Calculated properties

Mg5Cd3S8 [P222], +0.5% uniaxial strain along [100]; HSE06@PBE; theoretical direct band gap 3.403 eV
tetragonal In2GaPAs2 [P-4m2, no. 115], -1% biaxial strain in the (001) plane; HSE06@PBE; theoretical direct band gap 0.798 eV
Cs2Ge2Cl5Br [Cmmm]; DFT-LDA; theoretical direct band gap 0.477 eV
hexagonal BN (boron nitride) [P-6m2, no. 187], -0.8% biaxial strain in the (0001) plane; r2SCAN+rVV10; theoretical direct band gap 5.161 eV; vs measured: BN (hexagonal (layered), P63/mmc): smallest direct gap = 6.42 eV (film, 300 K, photocurrent excitation spectroscopy)
hexagonal delafossite copper scandium oxide, -3% biaxial strain in the (0001) plane, other dimensions held; GGA-PBE; theoretical direct band gap 2.317 eV; vs measured: unstrained CuScO2 (3-layer polytype, R-3m): optical gap = 3.88 eV (powder, UV-vis absorption spectra)
1T-HfSe2 [P-3m1]; DFT-LDA (remark: doubtful: the gap is so narrow that the bands may be crossed or inverted); theoretical direct band gap 1.185 eV; vs measured: smallest direct gap = 2.02 eV (1T, reflectivity)
monoclinic SnO2 (tin dioxide) [C2/c, no. 15]; HSE06@PBE; theoretical direct band gap 2.469 eV; vs measured: SnO2 (P42/mnm): band gap = 3.6 eV (300 K, optical)
Cd3S2Se [P3m1], -3% biaxial strain in the (0001) plane; PBE0@PBE; theoretical direct band gap 2.142 eV
tetragonal yttrium gallium nitride YGaN2 [P-4m2, no. 115]; HSE06@PBE; theoretical direct band gap 2.971 eV
orthorhombic TiSiO4 (titanium orthosilicate) [Cmmm, no. 65], -2.25% uniaxial strain along [100], other dimensions held; r2SCAN0; theoretical direct band gap 3.767 eV
MoSSe [P-6m2], -1.6% biaxial strain in the (0001) plane; GW (G₀W₀@PBE) (remark: doubtful); theoretical direct band gap 1.453 eV
orthorhombic gallium aluminum antimonide Ga2AlSb3 [Imm2, no. 44]; GW (G₀W₀@PBEsol); theoretical direct band gap 0.780 eV
trigonal Al3PAsSb [P3m1, no. 156], +1% uniaxial strain along [11-20]; GGA-PBEsol; theoretical direct band gap 0.455 eV
HfTi3O8 [C2/m], +1.6% uniaxial strain along [001]; HSE06+D3(BJ)-ATM; theoretical direct band gap 3.478 eV
hexagonal Ge2Bi2Te5 [P-3m1]; revTPSS; theoretical direct band gap 0.715 eV
monoclinic WMoS2Se2 [Pm, no. 6], +2% biaxial strain in the (001) plane, other dimensions held; GFN1-xTB (tight binding); theoretical direct band gap 1.009 eV; vs measured: WMoS2Se2 (alloy, P63/mmc): optical gap = 1.74 eV (nanostructure, UV-Vis absorbance)
hexagonal CaHgOS [P6_3mc, no. 186], +1.6% biaxial strain in the (0001) plane, other dimensions held; HSE06@PBE; theoretical direct band gap 1.736 eV
trigonal CdZn2SSe2 [P3m1, no. 156], at 1.5 GPa; HSE06@PBE; theoretical direct band gap 2.309 eV
trigonal PbCd2S2Se [P3m1, no. 156]; r²SCAN; theoretical direct band gap 1.747 eV
Cd5HgZn2Se8 [P3m1]; HSE06@PBE; theoretical direct band gap 0.918 eV
SnMgO2, sheet, -2% biaxial strain in its plane; GLLB-SC; theoretical direct band gap 4.126 eV
tetragonal Ca4AsI5 [I4/mmm, no. 139]; HSE06@PBE; theoretical direct band gap 2.890 eV
orthorhombic magnesium zinc oxide MgZn3O4 [Pmm2, no. 25]; GW (G₀W₀@PBEsol); theoretical direct band gap 2.284 eV; vs measured: MgZn3O4 (alloy, P63mc): band gap = 3.83 eV (film, optical absorption)
Mg2CdZnS4 [I-42m], -1.2% biaxial strain in the (001) plane; GGA-PBEsol; theoretical direct band gap 2.144 eV
tetragonal K2CdSiSe4 [I-4, no. 82]; HSE06@PBE; theoretical direct band gap 2.795 eV
cubic BaSrTi2O6 (BST50) [Fm-3m, no. 225], -1% uniaxial strain along [110]; GLLB-SC; theoretical direct band gap 3.782 eV; vs measured: BaSrTi2O6 (alloy, Pm-3m): smallest direct gap = 3.96 eV (film, optical transmittance)
orthorhombic sodium gold phosphide Na2AuP [Cmcm, no. 63]; HSE06@PBE; theoretical direct band gap 0.812 eV
rhombohedral HgMgSeTe [R3m, no. 160], +4.5% shear strain between [11-20] and [0001]; GW (G₀W₀@PBE); theoretical direct band gap 0.850 eV
tetragonal Pb2ZrTiO6 (PZT 50/50) [I4mm, no. 107]; PBE0; theoretical direct band gap 4.463 eV
tetragonal barium titanium tin oxide Ba2TiSnO6 [P4/mmm, no. 123], +2% uniaxial strain along [001]; rev-vdW-DF2; theoretical direct band gap 2.489 eV
trigonal In4TeSe2S [P3m1, no. 156]; PBE0; theoretical direct band gap 1.549 eV
tetragonal gallium aluminum phosphide Ga2Al3P5 [I-4m2, no. 119]; SCAN; theoretical direct band gap 1.889 eV